Calculated properties

According to r2SCAN, sulvanite-type Cu₃VSe₄ has a r2SCAN electronic dielectric constant of 7.75.

According to r2SCAN, the (211) surface of WGa4 [Im-3m] has a γ_surf of 1.67 J/m^2.

According to PBE, CsCl-type IrGa [Pm-3m] has a magnetic moment of 0.00 μB per atom.

According to r²SCAN+rVV10, Ba3MgS3Cl2 [P63/mcm] has a density ρ of 4.37 g/cm3, an E_compound − E_competing phases of 30 meV atom⁻¹ and an energy of cohesion of 4.71 eV per atom.

At the DFT code (PBE) level, Al Σ5(310) with Cu and Y shows a γGB of -0.534 J/m^2, a separation work of 1.99 J/m^2 and a grain boundary segregation energy of -0.822 eV per solute.

According to our DFT code (r²SCAN), GaSe with 10^16.55 magnesium dopant atoms per cubic centimetre, synthesized at 900 °C with the anion share set to 1 has a log₁₀ of the hole density in cm⁻³ of 16.32, a log10 of the compensating charge concentration in cm⁻³ of 14.01, a log10 of the solubility limit in cm⁻³ of 17.03 and a supersaturation (μ − μ_sat) of -0.117 eV.

At the VASP (PBEsol with hybrid band edges) level, SnSe with 10^19.6 sodium dopant atoms per cubic centimetre, synthesized at 625 °C with the anion share set to 0.7 shows a log₁₀ of the hole density in cm⁻³ of 19.62, a log10 of the compensating charge concentration in cm⁻³ of 16.16, a log10 of the solubility limit in cm⁻³ of 20.20 and a supersaturation (μ − μ_sat) of -0.240 eV.

According to PET-MAD (on structures that it relaxed, not DFT), the (0001) surface of rhombohedral CaRh₃ [R3̄m] has a dissociative adsorption barrier of gas-phase N₂ (MLIP, on MLIP-relaxed structures) of 0.83 eV and an energy barrier for N₂(ads) dissociation from a machine learning force field (MLFF), with structures optimised by the same model of 1.98 eV.

At the r²SCAN+rVV10 level, monoclinic YSbI [C2/m] shows a magnetic moment of 0.00 μB per atom.

At the r2SCAN level, ThRu2GeP [I4mm] shows an E_f of -0.95 eV per atom.

At the r2SCAN level, the (001) surface of tetragonal Cs₃W₂Co₄As₆ [I4/mmm] shows a γ_surf of 0.33 J/m^2.

According to HSE06, monoclinic Li₈HgCd₃Cl₁₆ [Pm] has a theoretical minimum direct band gap of 3.76 eV.

According to r2SCAN, rhombohedral Ba₂Pd₆Cd [R3̄m] has a volume per atom of 20.7 Å³/atom.

According to r²SCAN+rVV10, monoclinic Ga₂SnO₄Cl₂ [C2/m] has a density ρ of 4.81 g/cm3, an E_compound − E_competing phases of 92 meV atom⁻¹ and an energy of cohesion of 4.38 eV per atom.

At the r²SCAN+rVV10 level, CsBS2 [C2/c] shows a volume per atom of 25.4 Å³/atom.

At the r2SCAN level, the (101̄7) surface of rhombohedral TlHf₅N₄ [R3̄m] shows a γ_surf of 1.54 J/m^2.

According to r2SCAN, monoclinic CaBi₂ZrO₆ [P2₁/c] has a magnetic moment of 0.00 μB per atom.

At the r2SCAN level, B2 NiAl [Pm3̄m] shows a volume per atom of 11.7 Å³/atom. Measurements on it find a volume of 11.96 Å³/atom (diffraction).

At the r2SCAN level, monoclinic NaLaTi₂O₆ [P2₁/m] shows a density ρ of 4.80 g/cm3, an E_compound − E_competing phases of 29 meV atom⁻¹ and an energy of cohesion of 6.43 eV per atom.

At the VASP (PBEsol) level, MoSe₂ with 10^15.8 antimony dopant atoms per cubic centimetre, synthesized at 1100 °C with the anion share set to 0.4 (remark: in holes, at the solubility limit) shows a log10 of the doping limit per cubic centimeter of 18.40.

According to r2SCAN, rhombohedral Ca₂LaYNi₈ [R3m] has a volume per atom of 15.3 Å³/atom.

At the r2SCAN level, rhombohedral K₂ZrTeO₆ [R3] shows an E_f of -2.23 eV per atom.

At the r2SCAN level, the (102) surface of CaBe2Ge2-type BaPt₂As₂ shows a γ_surf of 0.55 J/m^2.

According to r2SCAN, YBe2 [P6/mmm] has a density ρ of 3.51 g/cm3, an E_compound − E_competing phases of 184 meV atom⁻¹, an energy of cohesion of 3.86 eV per atom and a N(EF) of 0.81 per eV per atom.